{"formula": "Ga2Al3SeI9", "sg": "P1", "xc": "r2SCAN", "mean atomic volume [Å3/atom]": 45.1}
{"formula": "Ti8CN4", "sg": "No. 115", "xc": "r²SCAN+DMFT at 600 K with no U on the anions, paramagnetic, from the conductivity under 0.5 eV", "DMFT plasma frequency from the optical conductivity below 0.5 eV [eV]": 3.72}
{"formula": "Zr4N3H", "sg": "No. 221", "xc": "r2SCAN", "enthalpy of formation [eV/atom]": -1.53}
{"formula": "Fe7Ru2Si9", "sg": "No. 164", "case": "element: Fe", "xc": "r²SCAN, calibrated", "δ_IS(⁵⁷Fe) [mm/s]": 0.24}
{"formula": "NiCu5Be7 (10-14) surface", "sg": "No. 160", "case": "spin-restricted", "xc": "r2SCAN", "surface energy γ [J m⁻²]": 2.29}
{"formula": "CaHfZrN3", "sg": "No. 156", "xc": "PBEsol", "rigidity modulus [GPa]": 151, "Young's modulus [GPa]": 364}
{"formula": "wurtzite BeSe", "sg": "No. 186", "case": "gap: G0W0", "xc": "r²SCAN+rVV10 with the gap of G0W0 from r²SCAN, with independent particles", "maximum principal long-wavelength index of refraction": 2.29, "oscillator energy in the single-oscillator model of refractive index dispersion [eV]": 8.4}
{"formula": "AlSiP", "sg": "No. 31", "xc": "Boltzmann equation in r²SCAN+rVV10", "relative coherence contribution to the lattice thermal conductivity at 300 K (BTE, r2SCAN) [%]": 0.54, "anisotropy factor κ_lat(max)/κ_lat(min) at T = 300 K from the BTE with the r2SCAN meta-GGA": 1.14, "worst-direction phonon thermal conductivity k_ph at 300 K (Boltzmann transport, r2SCAN) [W/m·K]": 75.77, "r2SCAN BTE mode-averaged phonon linewidth normalized by frequency at 300 K [%]": 0.32, "average κ_L at 300 K (BTE, r2SCAN) [W/m·K]": 80.99, "mean phonon thermal conductivity κ_ph at 300 K and 20 nm grain size calculated using r2SCAN with van der Waals corrections [W/m·K]": 11.41}
{"formula": "Hg3O(NO3)N", "sg": "No. 156", "xc": "HSE06", "computed min. direct gap [eV]": 2.97}
{"formula": "TaFe2Ru9Ga2Al4 (110) surface", "sg": "No. 12", "xc": "r2SCAN", "work function Φ [eV]": 4.71}
{"formula": "Ca4SnTe5", "sg": "R-3m", "case": "(0001) surface", "xc": "r²SCAN+rVV10", "surface energy γ [J m⁻²]": 0.42}
{"formula": "Pb2Hf7O16", "sg": "No. 148", "case": "temperature: 300", "xc": "Boltzmann equation in r²SCAN", "average κ_L at 300 K (BTE, r2SCAN) [W/m·K]": 2.32, "worst-direction phonon thermal conductivity k_ph at 300 K (Boltzmann transport, r2SCAN) [W/m·K]": 2.24, "anisotropy factor κ_lat(max)/κ_lat(min) at T = 300 K from the BTE with the r2SCAN meta-GGA": 1.11, "r2SCAN average phonon linewidth-to-frequency ratio at 300 K [%]": 3.7, "relative coherence contribution to the lattice thermal conductivity at 300 K (BTE, r2SCAN) [%]": 28.84}
{"formula": "InAl2Sb3", "sg": "Cc", "xc": "PBEsol, with HSE06's band energies", "acoustic-phonon share of the inverse hole mobility 1/μ_h (nearest 5%) [%]": 20, "τ_m (holes) [fs]": 100, "hole mobility μ_h along the most favorable axis, calculated with full matrix elements [cm² V⁻¹ s⁻¹]": 490, "magnitude of the Seebeck coefficient at a hole concentration of 10¹⁸ cm⁻³ in that model [μV/K]": 380, "HSE06 valence-band density-of-states mass [m_e]": 0.54, "μ(m*_DOS/m_0)^(3/2) for holes [cm² V⁻¹ s⁻¹]": 180}
{"formula": "K4CdBi2", "sg": "R-3m", "xc": "r2SCAN", "mean atomic volume [Å3/atom]": 47.1}
{"formula": "Sc3NbB6", "sg": "Amm2", "xc": "r2SCAN", "total magnetic moment per atom [μB per atom]": 0.00}
{"formula": "Cs2Cr3Hf4Si3O24", "sg": "No. 5", "xc": "r2SCAN", "enthalpy of formation [eV/atom]": -2.79}
{"formula": "FeCo4Al3", "sg": "No. 123", "xc": "Meep, on r²SCAN", "WGP extinction ratio at 365 nm [dB]": 24.1, "wire grid polarizer transmission (365 nm) [%]": 65}
{"formula": "Si2B3O6N", "sg": "No. 155", "xc": "r2SCAN", "computed band-gap energy [eV]": 5.71}
{"formula": "InSbSeS2", "sg": "No. 62", "xc": "HSE06", "computed min. direct gap [eV]": 1.91}
{"formula": "CsB2PO6 (120) surface", "sg": "No. 33", "xc": "r2SCAN", "surface energy γ [J m⁻²]": 0.50}
{"formula": "ZnGeAs2", "sg": "P-42c", "xc": "Boltzmann equation in r²SCAN", "remark": "without scattering by electrons", "anisotropy factor κ_lat(max)/κ_lat(min) at T = 300 K from the BTE with the r2SCAN meta-GGA": 1.04, "worst-direction phonon thermal conductivity k_ph at 300 K (Boltzmann transport, r2SCAN) [W/m·K]": 19.43, "average lattice thermal conductivity at 300 K (r2SCAN) [W/m·K]": 19.7, "measured": "ZnGeAs2 (I-42d): thermal conductivity = 11 W/(m K) (300 K)"}
{"formula": "TiV2Pt", "sg": "No. 131", "case": "start: r²SCAN", "xc": "G0W0 from r²SCAN", "hot-electron lifetime at 2 eV (G0W0) [fs]": 4.1, "inelastic mean free path (IMFP) of 2 eV electrons from G₀W₀ [nm]": 0.7, "G0W0 hole lifetime at 2 eV [fs]": 3.6, "G0W0 hole inelastic mean free path at 2 eV [nm]": 0.8, "inelastic mean free path (IMFP) of 5 eV electrons from G₀W₀ [nm]": 0.5}
{"formula": "orthorhombic Ni3Sb", "xc": "PBEsol", "enthalpy of formation [eV/atom]": -0.18, "measured": "formation enthalpy = -75.3 kJ/mol (δ)"}
{"formula": "Lu7ThV5Re2OsB32", "sg": "No. 6", "xc": "HSE06", "enthalpy of formation [eV/atom]": -0.77}